DFT results

CsCl-type NiMn / OFR2 / atomic volume 12.0 Å³/atom; vs observed: volume 13.23 Å³/atom (diffraction)
Sc3VN4 (No. 13) / r2SCAN meta-GGA / atomic volume 10.8 Å³/atom
ordered Hf3Al0.5Ga0.5N (No. 38), under uniaxial strain of +1.6% in the [001] direction / DFT (PBEsol) / atomic volume 16.3 Å³/atom
CaAg2AlSe4 (No. 23) / r2SCAN meta-GGA / atomic volume 23.9 Å³/atom
Cu3Sn (No. 194) / r2SCAN meta-GGA / atomic volume 14.1 Å³/atom; vs observed: Cu3Sn (Cmcm): volume 14.27 Å³/atom (293 K, diffraction)
TaNbPd6 (P-6m2) / r²SCAN+rVV10 / atomic volume 15.1 Å³/atom
Ta2ZnC (No. 166) / TM / atomic volume 14.1 Å³/atom
MgY2 (No. 139) / DFT (PBEsol) / atomic volume 28.1 Å³/atom
Mn2Hf2CSi2 (No. 139) / r2SCAN meta-GGA (remark: doubtful) / atomic volume 13.6 Å³/atom
TiFe3Tl2 (No. 123) / DFT (PBEsol) / atomic volume 15.5 Å³/atom
ordered Cd0.8Zn0.2S0.2Te0.8 (No. 160) / PET-OMAD-S (machine-learned potential) / atomic volume 31.0 Å³/atom
RuPtP (F-43m) / PET-OMAD-S (machine-learned potential) / atomic volume 14.2 Å³/atom
InGaAl4Sb4P2 (Cm) / r2SCAN meta-GGA / atomic volume 27.0 Å³/atom
PtNiCu2Al6 (P3m1), -0.5% biaxial strain in the (0001) plane / PET-OMat-S (machine-learned potential) / atomic volume 14.9 Å³/atom
Sc4AsS4 (No. 12), under uniaxial strain of +4.5% in the [100] direction / r2SCAN meta-GGA / atomic volume 20.9 Å³/atom
C8H6N2O2S4 (No. 2), at 6 GPa / rVV10 / atomic volume 9.9 Å³/atom; vs observed: C8H6N2O2S4 (P-1) at ambient pressure: volume 12.81 Å³/atom (298 K, diffraction)
NiCu2 (No. 12), at 16 GPa / r2SCAN meta-GGA / atomic volume 10.3 Å³/atom
Cr3C2 (Pnma), at 4.5 GPa / r2SCAN meta-GGA / atomic volume 8.5 Å³/atom; vs observed: Cr3C2 (Pnma) at ambient pressure: volume 9.02 Å³/atom (diffraction)
Ruddlesden-Popper Sr2TiO4 (I4/mmm) / r2SCAN meta-GGA / atomic volume 13.7 Å³/atom; vs observed: volume 13.58 Å³/atom (diffraction)
TiMnO4 (No. 14), biaxially strained by -1% in the (001) plane / DFT (PBEsol) / atomic volume 9.6 Å³/atom
IrPtNiGa (No. 129) / HISS (remark: doubtful: it relaxed to a cell whose proportions differ from the given one's by over 8%) / atomic volume 13.6 Å³/atom
LaZn2GeC (Cmcm), +0.8% biaxial strain in the (001) plane / r2SCAN meta-GGA / atomic volume 17.7 Å³/atom
open-framework elemental silicon (Si24) / r2SCAN meta-GGA / atomic volume 21.7 Å³/atom; vs observed: Si (Fd-3m): volume 20.02 Å³/atom (298 K, diffraction)
BaMgIn3 (No. 119), under uniaxial strain of -0.75% in the [100] direction / BEEF-vdW / atomic volume 30.8 Å³/atom